DFT results

According to MACE-MPA-0 (machine-learned potential), RhCo₃Si₄ (space group R3) has a bulk modulus of 240 GPa.
At the r2SCAN meta-GGA level, SnGeSiCO₈ (space group Imm2) shows an average electron effective mass of 0.40 m₀.
At the GGA-PBE level, SiO₂ (space group Ima2) shows an average electron effective mass of 2.41 m₀. In the lab, SiO2 (amorphous) shows an electron mass of 0.5 m_e (film, tunnelling effective mass, thermally grown thin oxide, Fowler-Nordheim tunnelling).
According to MACE-MPA-0 (machine-learned potential), CrMoN2 (space group P-3m1) (+1% biaxial strain in the (0001) plane) has a cell volume per atom of 9.4 Å^3/atom.
At the SevenNet-0 (machine-learned potential) level, ordered Ta₀.₅Nb₀.₅C (space group P6̄) shows a cell volume per atom of 12.3 Å^3/atom.
At the GGA-PBEsol level, cubic GeTe (space group Fm-3m) shows a cell volume per atom of 26.6 Å^3/atom. Experimentally, GeTe (Fm-3m) has a volume of 26.81 Å³/atom (diffraction).
According to GGA-PBEsol, WCu (space group R-3m) (-1.5% biaxial strain in the (0001) plane) has an average DOS within approximately ±0.2 eV of the Fermi level of 0.578 states/eV per atom, an average band velocity magnitude at E_F of 6.174 10⁵ m/s, an energy difference ΔE with respect to the unstrained lattice of 12.40 meV/atom and an average in-plane stress (σ_xx + σ_yy)/2 (tensile > 0) of -9.649 GPa.
According to WC, NiCuSn₈ (space group C222) has a calculated electronic band gap of 0.00 eV.
According to GW (G₀W₀@PBE), HfZr3O8 (space group P-4m2) (-3% uniaxial strain along [001]) has a calculated direct gap E_g,dir of 5.424 eV.
At the TPSS level, MgGeSn₂O₆ (space group R3) shows a hole effective mass m_h* harmonically averaged over directions of 1.917 m₀.
At the GGA-PBEsol level, In2Ga3Sb5 (space group I-4m2) (+2.4% biaxial strain in the (001) plane, other dimensions held) shows an average in-plane stress (σ_xx + σ_yy)/2 (tensile > 0) of 2.266 GPa.
According to HSE06@PBE, ordered Hf₀.₅Zr₀.₅GeO₄ (space group P2) has a calculated direct gap E_g,dir of 5.514 eV.
According to rigid-ion Morse (force field), anatase TiO₂ (space group I4₁/amd) has a cell volume per atom of 11.4 Å^3/atom. When it is measured, the volume is 11.35 Å³/atom (298 K, diffraction).
According to SCAN, TaVWC2 (space group R3m) has an average DOS within approximately ±0.2 eV of the Fermi level of 0.577 states/eV per atom.
At the GGA-PBEsol level, InGaAlP3 (space group P3m1) (on the lattice of InGaAlAs3) shows a bulk modulus of 45 GPa.
According to PET-MAD-S 1.6 (machine-learned potential), ordered Ga₀.₅In₀.₅P₀.₅Sb₀.₅ (space group R3m) (uniaxial [0001] strain of -1.6%) has an energy difference ΔE with respect to the unstrained lattice of 2.183 meV/atom and a uniaxial stress (tension positive) of -1.626 GPa.
At the HSE06 hybrid DFT level, wurtzite ZnS (space group P6₃mc) shows a calculated electronic band gap of 3.30 eV. Measurements on it find a band gap of 3.91 eV (2H, 2 K, gap at Gamma).
At the GGA-PBE level, ordered Ba₀.₅Sr₀.₅Pt₅ (space group P6/mmm) (biaxially strained by -2% in the (0001) plane) shows a cell volume per atom of 18.9 Å^3/atom.
At the GFN1-xTB (tight binding) level, SiGe₂C (space group P4̄m2) (uniaxial [100] strain of +0.5%) shows a cell volume per atom of 18.0 Å^3/atom.
According to PET-OMat-S (machine-learned potential), HfTa₅C₆ (space group P3̄m1) has a cell volume per atom of 11.4 Å^3/atom.
At the RPBE level, LaScO₃ (space group P3m1) shows a formation energy of -3.26 eV atom⁻¹.
According to GGA-PBE, WZrSSe₃ (space group P3m1) has a calculated electronic band gap of 0.00 eV.
According to PET-OMAD-S (machine-learned potential), W3GeSi5 (space group Cm) (+3.6% biaxial strain in the (001) plane) has an energy difference ΔE with respect to the unstrained lattice of 46.82 meV/atom and an average in-plane stress (σ_xx + σ_yy)/2 (tensile > 0) of 14.47 GPa.
At the WC level, C40 TaSi₂ (space group P6₂22) shows a cell volume per atom of 14.5 Å^3/atom. Experimentally, TaSi2 (P6222) has a volume of 14.47 Å³/atom (diffraction).